[r2SCAN] Mn2NaTe3 (space group P63/mmc): atomic volume = 26.6 Å3/atom
[r2SCAN] BiNaRb2F6 (space group P21/c): atomic volume = 18.1 Å3/atom [expt.: BiNaRb2F6 (Fm-3m): volume 18.24 Å³/atom (diffraction)]
[r2SCAN] HfSe (space group P-6m2): atomic volume = 19.3 Å3/atom
[r²SCAN+rVV10] PbCsP (space group P63mc): atomic volume = 35.0 Å3/atom
[r2SCAN] Tl2Si2O5 (space group R32): atomic volume = 17.6 Å3/atom
[HSE06] AlAuLi2Sb2 (space group I-42d): atomic volume = 21.8 Å3/atom
[r2SCAN] BiTl3O3 (space group P213): atomic volume = 24.4 Å3/atom
[HSE06] TaZrLaSrO4N2 (space group Pc): atomic volume = 13.5 Å3/atom
[r²SCANh] MoTiZnO6 (space group P-421m): atomic volume = 10.7 Å3/atom
[r²SCAN+U] Ni2ZnSeO6 (space group R-3): atomic volume = 10.3 Å3/atom
[r²SCAN+U] Li6NiV2O6F3 (space group P-31m): atomic volume = 8.6 Å3/atom
[HSE06] ordered In0.25Al0.75As (space group P-43m): atomic volume = 24.2 Å3/atom
[r2SCAN] GaFe2 (space group I4/mmm): atomic volume = 12.4 Å3/atom
[PBEsol] cesium metagermanate (space group P63): atomic volume = 25.1 Å3/atom [expt.: Cs2GeO3 (P21/c): volume 22.51 Å³/atom (diffraction)]
[r2SCAN] Co2V3SiO (space group Fd-3m): atomic volume = 10.8 Å3/atom
[r2SCAN] SnGaSr (space group P63/mmc): atomic volume = 28.4 Å3/atom [expt.: volume 27.91 Å³/atom (diffraction)]
[HSEsol] HfAl2MgN4 (space group Pc): atomic volume = 11.8 Å3/atom
[PBEsol] TiSc3N3 (space group Cm): atomic volume = 12.3 Å3/atom
[r2SCAN] Mn5CuLiTe8 (space group P3m1): atomic volume = 25.9 Å3/atom
[r2SCAN] W2HfN4 (space group Pmc21): atomic volume = 11.3 Å3/atom
[r²SCAN+rVV10] Cu3In (space group P63/mmc): atomic volume = 13.6 Å3/atom
[HSE06] wolframite-type gallium niobate: atomic volume = 10.6 Å3/atom [expt.: GaNbO4 (C2): volume 12.59 Å³/atom (diffraction)]
[r2SCAN] Li3UO3N (space group Imm2): atomic volume = 10.4 Å3/atom
[r2SCAN] ordered PtHg0.25Zn0.75 (space group P4/mmm): atomic volume = 15.0 Å3/atom